Simulation summary

With HSEsol, we obtain for BaSb2Te4 (Pnma, orthorhombic) an average volume per atom of 34.3 Å³ per atom.
Calculations on Hg3Bi2P4 (P31m, trigonal) with r2SCAN+rVV10 yield a mass per unit volume of 8.15 g/cm^3, an energy above the convex hull of competing phases of 145 meV per atom and a cohesive energy Ec of 2.24 eV/atom.
Calculations on K3CrH7 (Fmm2) with r²SCAN yield a largest atomic magnetic moment of 1.50 Bohr magnetons, a saturation magnetic polarisation Js of 0.00 T and a min(E_non-FM) − EFM of -4 meV per magnetic atom.
Calculations on TlMg2OsO6 (C2, monoclinic) with HSE yield a formation enthalpy of -1.59 eV/atom.
Calculations on the (010) facet of Mo3Ni2Si3 (Cmcm, orthorhombic) (spin-paired calculation) with r²SCAN yield a specific surface energy of 2.27 J m⁻².
Calculations on Ni2Pd4CuAu (P4/mmm, tetragonal) with r²SCAN yield a formation enthalpy of 0.01 eV/atom.
Calculations on the (301) facet of BeInAl2SiN5 (P21, monoclinic) with r²SCAN yield a specific surface energy of 1.96 J m⁻².
With r²SCAN, we obtain for NiPd2Cu (P4/mmm) a formation enthalpy of -0.04 eV/atom.
Calculations on o'-phosphorus(V) oxide (Pnma, orthorhombic) with r2SCAN+rVV10 yield an average volume per atom of 11.3 Å³ per atom. In experiments on it, the volume is 11.50 Å³/atom (233 K, diffraction).
With r2SCAN+U, we obtain for NiPd2O3 (P1, triclinic) a largest atomic magnetic moment of 1.63 Bohr magnetons, a saturation magnetic polarisation Js of 0.12 T, a magnitude of the spin polarization at the Fermi level of 2 % and a min(E_non-FM) − EFM of -10 meV per magnetic atom.
Calculations on ThPH (P63/mmc, hexagonal) with DFT-LDA yield a theoretical direct band gap of 0.44 eV.
With r2SCAN+U, we obtain for HoCdMnScO6 (P21, monoclinic) an average volume per atom of 11.2 Å³ per atom.
Calculations on Cu5Cr2TiO8 (C2/m, monoclinic) with r2SCAN+U yield an average volume per atom of 11.2 Å³ per atom.
With r²SCAN, we obtain for ordered Sn0.7Ge0.3 (C2, monoclinic) a mass per unit volume of 5.57 g/cm^3, an energy above the convex hull of competing phases of 30 meV per atom, a cohesive energy Ec of 3.42 eV/atom and an electronic DOS g(EF) of 0.01 per eV per atom.
Calculations on IrTeO6 (R-3, rhombohedral) with r²SCAN yield a net magnetization per magnetic atom after relaxation of the spin directions of 0.00 Bohr magnetons.
With r²SCAN, we obtain for ScBe4C2N (R3m, rhombohedral) a bulk modulus B of 202 GPa.
Calculations on Cu2CdGeSe2S2 (C2, monoclinic) with r²SCAN yield a formation enthalpy of -0.47 eV/atom.
Calculations on AgTiVO5 (P21/m) with r²SCAN yield a formation enthalpy of -2.35 eV/atom.
Calculations on Mo5O14 (P2/m, monoclinic) with r2SCAN+U yield a mass per unit volume of 4.10 g/cm^3 and an energy above the convex hull of competing phases of 20 meV per atom.
With r2SCAN+U, we obtain for Ni3IrO5 (Pm, monoclinic) a formation enthalpy of -1.12 eV/atom.
Calculations on Li8GeO3N2 (C2, monoclinic) with r²SCAN yield an average volume per atom of 9.0 Å³ per atom.
With HSE06, with r2SCAN's spin-orbit correction, we obtain for Cu3PSe2S2 (Pmn21, orthorhombic) (light: 638, lifetime: 1, gap: HSE06, bands: semilocal) a theoretical band-gap energy (Eg) in the PV cell of 1.58 eV.
Calculations on NiAu4S3 (P2, monoclinic) with r2SCAN+rVV10 yield a formation enthalpy of -0.03 eV/atom.
Calculations on Li2Mn2GaTe5 (Cc, monoclinic) with r²SCAN yield a formation enthalpy of -0.65 eV/atom.
Calculations on Sr8V8O23 (I4/mmm, tetragonal) (double counting: fixed, bands: r2scan, kelvin: 600) with r2SCAN+DMFT at 600 K with a fixed double counting yield a magnetic-ion PDOS normalized to the total DOS at the poorer DMFT gap edge (0 when the gap is absent or determined by a wide band) of 0.00 %.
Calculations on Y2TaTe5 (P63/mmc, hexagonal) with r2SCAN+rVV10 yield a formation enthalpy of -1.05 eV/atom.
With PBE0, we obtain for Sr5Ca2Hf7(BO3)14 (R-3, rhombohedral) a theoretical E_gap of 7.83 eV.
Calculations on the (0001) surface of VAl3C3 (P63/mmc) with r²SCAN yield a specific surface energy of 1.50 J m⁻².
With r²SCAN, we obtain for the (0001) facet of Na2SiH6 (P-3m1, trigonal) a specific surface energy of 0.18 J m⁻².
With r2SCAN+rVV10, we obtain for Mg2Al2Se5 (P-3m1, trigonal) (remark: the crystal is unstable) a reaction energy for release of solid selenium of 1.65 eV per Se atom.
Calculations on Hg3Cd2Te5 (P3221) with r²SCAN yield a mass per unit volume of 7.58 g/cm^3, an energy above the convex hull of competing phases of 60 meV per atom and a cohesive energy Ec of 1.77 eV/atom.
Calculations on Y4MnFe2GaO12 (P21/c, monoclinic) with HSE yield an average altermagnetic splitting ⟨ΔE⟩ from HSE06 of 0.055 eV.